Within vdW-DF3-opt1, Y₂Ni₄In₃ (P-3m1) is found to have a computed bandgap energy of 0.0 eV. GaAl₃SbAs₃ (P3m1) was studied in HSE, where its computed bandgap energy equals 0.7 eV. K₃Mg₂F₇ (I4/mmm) (-3% equibiaxial strain in (001), other strain components zero) was studied in r²SCAN0, where its computed bandgap energy equals 10.7 eV. Within PBE0, C₂₆H₃₄N₄ (P-1) (at 1 GPa) is found to have a computed bandgap energy of 3.0 eV. Within vdW-DF2, Ca₃Sn₂GeF₁₈ (R32) is found to have a computed bandgap energy of 5.5 eV. Sn₅SSe₅Te₄ (P3m1) (+2% equibiaxial strain in (0001), other strain components zero) was studied in HSE06+D3(BJ), where its computed bandgap energy equals 0.0 eV. β-arsenic tritelluride ((0001) plane strained biaxially by +2.25%) was studied in vdW-DF-C09, where its computed bandgap energy equals 0.0 eV. In experiments on unstrained As2Te3 (monoclinic, C2/m), the band gap is 1.0 eV (0 K). Cu2SnS2Te (Imm2) was studied in SG4, where its computed bandgap energy equals 0.0 eV. C₂H₂Cl₄ (P2₁/c) was studied in rVV10, where its computed bandgap energy equals 4.8 eV. C₁₂H₁₄Cl₄N₄O₂Pt (P-1) (at 4.5 GPa) was studied in HSE06+D3(BJ), where its computed bandgap energy equals 2.7 eV. wurtzite indium phosphide was studied in r²SCAN, where its computed bandgap energy equals 1.1 eV. Experiment gives InP (P63mc) a band gap of 1.42 eV (nanostructure, 300 K, photoluminescence). Zr2Co2Sn (P4/mbm) (-1.5% uniaxial strain along [001]) was studied in GGA-PBEsol, where its computed bandgap energy equals 0.0 eV. InGa2Y3N6 (Amm2) was studied in r²SCAN-L, where its computed bandgap energy equals 0.0 eV. MoW₃S₇Te (P3m1) was studied in vdW-DF2, where its computed bandgap energy equals 0.3 eV. Within GGA-PBEsol, PdCo₃GeSi₃ (R3) (at 20 GPa) is found to have a computed bandgap energy of 0.0 eV. Be4Zn2Se5Te (P3m1) (+0.5% biaxial strain in the (0001) plane) was studied in r²SCAN, where its computed bandgap energy equals 2.4 eV. Within GGA-PBEsol, Fe4Pt3Pd2 (C2/m) is found to have a computed bandgap energy of 0.0 eV. ordered In₂.₅Ga₀.₅Te₄ (I-4) (at 2 GPa) was studied in GGA-PBEsol, where its computed bandgap energy equals 0.0 eV. copper(I) azide (I4₁/amd) (at 2 GPa) was studied in HSE, where its computed bandgap energy equals 1.9 eV. In experiments on CuN3 (I41/a) at ambient pressure, the band gap is 4.17 eV. Within N12-SX, chalcopyrite silver indium telluride is found to have a computed bandgap energy of 0.9 eV. Experiment gives it a band gap of 0.96 eV (chalcopyrite). Within GW (G0W0@HSE06), cadmium selenide (I-43m) (keeping the HgSe lattice) is found to have a computed bandgap energy of 2.3 eV. When unstrained CdSe (α, P63mc) is measured, the band gap is 1.74 eV (298 K). Sc₂NiCu₂ (I4/mmm) was studied in HSE, where its computed bandgap energy equals 0.0 eV. MgGa (C2/m) ([001] axis strained by +1.6%, remaining dimensions unchanged) was studied in r²SCAN, where its computed bandgap energy equals 0.0 eV. HfZrPtS6 (Cm) (on the lattice of HfZrPtSe6) was studied in SCAN+rVV10, where its computed bandgap energy equals 1.5 eV.